DFT results

Formula, Symmetry, Case, experiment, Functional, Remark, Computed band gap [eV]
monoclinic In3ZnAl2Pt3Ba3, Cm, -, -, r2SCAN, -, 0.00
CaWO4, I41/a, -, -, HSE06, -, 5.83
MoTi3Si4, Pmm2, -, -, HSEsol, -, 0.00
monoclinic BiNbO4 (bismuth niobate), C2/c, "+2% (001) biaxial strain, out-of-plane dimension fixed", unstrained BiNbO4 (phase not stated): band gap = 2.6 eV, HSE06, -, 3.93
cubic InGaYLa, F-43m, -, -, HSE12, -, 0.00
monoclinic VHfAgO5, C2/c, -, -, HSE06, -, 3.56
B2 ZnY, Pm-3m, under an applied pressure of 0.5 GPa, "ZnY (Pm-3m) at ambient pressure: band gap = 0 eV (a metal, no gap)", PBEsol, -, 0.00
trigonal Al4GaInP6, P3m1, (0001)-plane biaxial strain: -2%, -, MS0, -, 1.31
rhombohedral ZnCd2CaS4, R3m, cell parameters taken from CaCd2ZnSe4, -, r2SCAN, -, 1.62
tetragonal HgCu2SiSe4, I-42m, (001)-plane biaxial strain: -4.5%, -, LDA, doubtful: the gap is so narrow that the bands may be crossed or inverted, 0.05
monoclinic BiCaS2Br, C2/m, -, -, HSE06, -, 2.72
tetragonal CaRb2Cl2I2, I4/mmm, under an applied pressure of 6 GPa, -, HSE06, -, 5.34
SO2, Aea2, at 2 GPa, -, r2SCAN+D3(BJ), -, 2.53
D022 zirconium trialuminide, -, -, "ZrAl3 (tetragonal, I4/mmm): band gap = 0 eV (a metal, no gap)", r2SCAN, -, 0.00
NaYSe2, P-3m1, -, -, HSE06, -, 2.74
monoclinic Al2In4AsPSb4, C2, -, -, B3LYP, -, 0.63
tetragonal ZnCuZrHf, P4mm, cell parameters taken from HfZrPdZn, -, PBEsol, -, 0.00
rhombohedral CrB3, R-3m, -, -, LDA, -, 0.00
tetragonal ordered CdS0.5Se0.5, P-4m2, (110)-plane biaxial strain: +1.5%, -, TASK, -, 2.13
trigonal ordered Hg0.125Zn0.875S0.75Se0.25, P3m1, -, -, HSE06, -, 2.04
tetragonal Al2TiSi, I4/mmm, cell parameters taken from ZrAl2Si, -, LDA, -, 0.00
high-pressure δ-vanadium pentoxide, -, applied [001]–[010] shear of +3%, unstrained V2O5 (orthorhombic layered (Pmmn)): optical gap = 2.38 eV (optical reflectance), evGW0@PBEsol, -, 3.12
CdBeSSe, P3m1, -, -, HSE06, -, 2.74
monoclinic YAcRb2Te4, P2/m, -, -, HSE06, -, 2.27